With vdW-DF, we obtain for Ga3AlN4 (space group P-43m) (+1.6% biaxial strain in the (001) plane) a cell volume per atom of 12 Å³/atom.
Calculations on Y2GaIn2As (space group #38) (external pressure of 1 GPa) with LDA yield a cell volume per atom of 21 Å³/atom.
Calculations on cubic Rb2KInF6 with WC yield a cell volume per atom of 19 Å³/atom. Experimentally, it has a volume of 18.78 Å³/atom (298 K, diffraction).
With PBE+U, we obtain for Mn6PtGe2O9 (space group #225) a cell volume per atom of 14 Å³/atom.
With PBEsol, we obtain for Zn5HgSe2Te4 (space group #156) a cell volume per atom of 27 Å³/atom.
Calculations on Mg3ZnO4 (space group Cmmm) with r2SCAN+rVV10 yield a cell volume per atom of 9 Å³/atom.
With PET-OMat-S (machine-learned potential), we obtain for Ta2Cu (space group #123) a cell volume per atom of 18 Å³/atom.
Calculations on B2 CoAl (space group #221) with revTPSS yield a cell volume per atom of 11 Å³/atom.